LDA predicts that IrV [C2/m] has an average volume per atom of 13 Å^3/atom. When IrV (P4/mmm) is measured, the volume is 14.00 Å³/atom (diffraction).

HSE gives PPtSr [P-6m2] a calculated band gap of 0.0 eV.